Calculated properties

K2Te3 (dipotassium tritelluride) (Pnma, No. 62), under +1.2% shear between [010] and [001] by PBEsol → directional harmonic mean hole mass ⟨1/m_h*⟩⁻¹ 1.259 m0, strain energy per atom 0.113 meV/atom, shearing stress (τ) 0.084 GPa
Nb2VCN2 (C2, No. 5) by PET-MAD-S 1.6 (machine-learned potential) → average volume per atom 10 Å^3/atom
Ti2VHfO8 (Cmmm, No. 65), under uniaxial strain of -1.6% in the [100] direction by vdW-DF-C09 → magnetic moment 0.1 μB per atom
Ga3Ir (P42/mnm, No. 136) by PBE → N(E) within ~0.4 eV of E_F 0.207 states/eV per atom
BiSrO2I (Cmcm, No. 63), biaxially strained by +1% in the (010) plane by SevenNet-0 (machine-learned potential) → average volume per atom 24 Å^3/atom; vs experimental value: unstrained BiSrO2I (Cmcm): volume 22.80 Å³/atom (diffraction)
Mg5Se4Te (I-4m2, No. 119) by PET-MAD-S 1.6 (machine-learned potential) → lowest q = 0 optical phonon frequency ν_opt (minus sign if imaginary) 48.75 cm-1
TaNbO5 (Pmm2), +0.5% uniaxial strain along [001] by SevenNet-0+D3(BJ) (machine-learned potential) (remark: doubtful) → average volume per atom 13 Å^3/atom
FeScO3 (R3m, No. 160) by vdW-DF-C09 → N(E) within ~0.2 eV of E_F 0.525 states/eV per atom, spin polarisation of the electronic states near the Fermi level -64.62 %, max. atomic spin moment m_s 2.262 μB; vs experimental value: FeScO3 (R3c): ordered moment 3.71 μB (for Fe, roughly, at 5 K)
MnTe (manganese monotelluride) (Cmc21, No. 36) by r2SCAN0 → max. atomic spin moment m_s 4.475 μB; vs experimental value: MnTe (NiAs type, P63/mmc): ordered moment 5 μB (for Mn)
CdHgSTe (P-4m2, No. 115) by PBE → incompressibility 42 GPa
Al4PAs3 (Amm2, No. 38) by PBEsol → m_e* 0.30 m0
LiC6 (P6/mmm), +1.5% biaxial strain in the (0001) plane by PBEsol → lowest q = 0 optical phonon frequency ν_opt (minus sign if imaginary) 234.5 cm-1
ZrSiO4 (zirconium(IV) silicate) (P-3m1, No. 164) by PBEsol → average volume per atom 23 Å^3/atom; vs experimental value: ZrSiO4 (I41/amd): volume 10.93 Å³/atom (diffraction)
Al6PAs3Sb2 (Pmm2, No. 25) by PET-MAD-S 1.6+D3(BJ) (machine-learned potential) → incompressibility 65 GPa
Sn4LiNaAs4 (P2/m, No. 10), biaxially strained by +1.6% in the (001) plane by r2SCAN → cell length a 7.081 Å, lattice constant b 4.062 Å, unit-cell edge length c 9.120 Å, mass density 5.246 g/cm^3, mean nearest-neighbour distance 2.759 Å, smallest first-neighbour distance of arsenic 2.698 Å
VGeSi (Fdd2, No. 43) by r2SCAN → mass density 6.222 g/cm^3, mean nearest-neighbour distance 2.502 Å, cell length a 4.637 Å, lattice constant b 8.490 Å, unit-cell edge length c 8.223 Å, average of the 10 shortest interatomic distances from the V site 2.636 Å
MnCdCl4, freestanding sheet, biaxially strained in plane by +3.6% by r2SCAN → VBM depth below vacuum 7.0 eV
Ti3SrO6 (R32, No. 155) by PBEsol → N(E) within ~0.2 eV of E_F 0.519 states/eV per atom, spin polarisation of the electronic states near the Fermi level 84.84 %
cubic boron monophosphide by PBE+D3(BJ) → calculated band gap 1.2 eV; vs experimental value: band gap 2.1 eV (indirect)
HfSi (hafnium monosilicide) (Cmmm, No. 65), using the TiSi cell parameters by PBE → N(E) within ~0.2 eV of E_F 0.321 states/eV per atom, avg. Fermi velocity v_F 6.756 10⁵ m/s
beta-trisilicon tetranitride, biaxially strained by +2.4% in the (0001) plane by MACE-MPA-0 (machine-learned potential) → strain energy per atom 19.49 meV/atom, mean in-plane stress σ_∥ (positive = tensile) 11.89 GPa
BiSb3Se4Te2 (Pm), +2.4% biaxial strain in the (001) plane, other dimensions held by HSE06@PBE → calculated lowest direct band-gap energy E_dir 0.674 eV
ReNiP (P-62m), on the lattice of MnNiP by PBE → N(E) within ~0.2 eV of E_F 0.420 states/eV per atom
ScMg4Ca (R3m, No. 160) by SevenNet-l3i5 (machine-learned potential) → formation energy 0.0 eV atom⁻¹